Calculated properties

trigonal ordered ZrSe$_{0.5}$Te$_{1.5}$ (P3m1) was studied in rev-vdW-DF2, where its volume equals 29.2 Å³ per atom. hexagonal AlB$_{2}$ (P6/mmm) was studied in GGA-PBE, where its volume equals 8.6 Å³ per atom. orthorhombic BAl$_{3}$As$_{4}$ (Amm2) (+3% equibiaxial strain in (100)) was studied in GFN1-xTB (tight binding), where its volume equals 20.2 Å³ per atom. cubic IrSi (P2$_{1}$3) was studied in SevenNet-l3i5 (machine-learned potential), where its volume equals 13.5 Å³ per atom. Experiment gives IrSi (Pnma) a volume of 13.99 Å³/atom (diffraction). tetragonal Hf$_{2}$RuNi (P4/mmm) (+1% equibiaxial strain in (001)) was studied in GGA-PBE, where its volume equals 16.9 Å³ per atom. Within WC, rock salt CaTe is found to have a volume of 31.2 Å³ per atom. Measurements on CaTe (Fm-3m) find a volume of 31.93 Å³/atom (diffraction). Within PET-MAD-S 1.6 (machine-learned potential), B1 LaAs (-1.5% equibiaxial strain in (110)) is found to have a volume of 28.5 Å³ per atom. In experiments on unstrained LaAs (Fm-3m), the volume is 29.09 Å³/atom (diffraction). Within GGA-PBEsol, Heusler MnRh2Sn (Fm-3m) is found to have a volume of 14.9 Å³ per atom. When it is measured, the volume is 15.20 Å³/atom (diffraction). orthorhombic BaPbZr$_{2}$O$_{6}$ (Amm2) was studied in MACE-MPA-0 (machine-learned potential), where its volume equals 15.3 Å³ per atom. trigonal ordered Si$_{0.5}$Ge$_{0.25}$Sn$_{0.25}$ (P3m1) was studied in GFN1-xTB (tight binding), where its volume equals 24.8 Å³ per atom. Within GGA-PBEsol, 14H-SiC (P3m1) (+1.6% uniaxial strain along [11-20]) is found to have a volume of 10.5 Å³ per atom. In the lab, unstrained SiC (P3m1) shows a volume of 10.35 Å³/atom (diffraction). orthorhombic Bi$_{2}$S$_{3}$ (-1.2% equibiaxial strain in (001)) was studied in PET-OMat-S+D3(BJ) (machine-learned potential), where its volume equals 23.8 Å³ per atom. In experiments on unstrained Bi2S3 (Pnma), the volume is 25.11 Å³/atom (diffraction). monoclinic NiCu (C2/m) was studied in EAM (force field), where its volume equals 11.5 Å³ per atom. Within MACE-MPA-0 (machine-learned potential), monoclinic Li$_{3}$Co$_{2}$NbO$_{6}$ (C2/m) is found to have a volume of 10.0 Å³ per atom. Within PET-OMAD-S (machine-learned potential), trigonal ordered In$_{0.5}$Al$_{0.5}$N (P3m1) (-3% equibiaxial strain in (0001)) is found to have a volume of 12.4 Å³ per atom. BaTiAu4Al4 (P4mm) was studied in PET-OMat-S (machine-learned potential), where its volume equals 20.7 Å³ per atom. TaNbMo (P3m1) was studied in PW91, where its volume equals 17.3 Å³ per atom. Within PET-MAD-S 1.6 (machine-learned potential), tetragonal SrO$_{2}$ (I4/mmm) is found to have a volume of 14.0 Å³ per atom. In the lab, it shows a volume of 13.76 Å³/atom (diffraction). monoclinic ordered Mg$_{0.25}$Cd$_{0.75}$S$_{0.375}$Se$_{0.625}$ (Cm) (+1% equibiaxial strain in (001)) was studied in MACE-MPA-0 (machine-learned potential), where its volume equals 28.2 Å³ per atom. Within PET-OMAD-S (machine-learned potential), tetragonal CsPbClBr$_{2}$ (P4/mmm) (uniaxially strained by -4.5% along [100]) is found to have a volume of 37.5 Å³ per atom. Within r²SCAN, orthorhombic RuNiGe$_{2}$ (Pmc2$_{1}$) is found to have a volume of 14.0 Å³ per atom. paraelectric LiNbO$_{3}$ was studied in GGA-PBE, where its volume equals 10.8 Å³ per atom. As measured, LiNbO3 (R-3c) has a volume of 10.29 Å³/atom (diffraction). wurtzite GaN (P6$_{3}$mc) was studied in GGA-PBE, where its volume equals 11.8 Å³ per atom. Experimentally, GaN (P63mc) has a volume of 11.52 Å³/atom (diffraction). Within GGA-PBE, rhombohedral ordered Sn$_{0.4}$Ge$_{0.6}$ (R$\bar{3}$m) (-1.6% equibiaxial strain in (0001)) is found to have a volume of 28.1 Å³ per atom. Within r²SCAN, cubic Cu$_{2}$O (Pn$\bar{3}$m) is found to have a volume of 12.8 Å³ per atom. When it is measured, the volume is 12.96 Å³/atom (diffraction). TiSiC2 (P3m1) (-0.8% uniaxial strain along [1-100]) was studied in GGA-PBE, where its volume equals 11.8 Å³ per atom. Within CHGNet 0.3.0 (machine-learned potential), monoclinic HfWO$_{5}$ (Pm) is found to have a volume of 14.2 Å³ per atom. Within MACE-MPA-0+D3(BJ) (machine-learned potential), M'-YTaO$_{4}$ (P2/c) is found to have a volume of 12.4 Å³ per atom. When YTaO4 (P2/c) is measured, the volume is 12.21 Å³/atom (diffraction). Within AM05, SiPbN2F2 (Cmmm) (at 5 GPa) is found to have a volume of 11.6 Å³ per atom. rhombohedral ordered Sn$_{0.75}$Ge$_{0.25}$Te (R3m) (uniaxially strained by -3.6% along [11$\bar{2}$0]) was studied in GGA-PBEsol, where its volume equals 30.0 Å³ per atom. Within PET-OMAD-S (machine-learned potential), monoclinic In$_{6}$Se$_{7}$ (P2$_{1}$/m) (+1.6% equibiaxial strain in (001)) is found to have a volume of 25.7 Å³ per atom. As measured, unstrained In6Se7 (P21) has a volume of 25.55 Å³/atom (diffraction). Within PBE+D3, rhombohedral Al$_{4}$C$_{3}$ (+0.8% equibiaxial strain in (0001)) is found to have a volume of 11.5 Å³ per atom. When unstrained Al4C3 (R-3m) is measured, the volume is 11.42 Å³/atom (diffraction).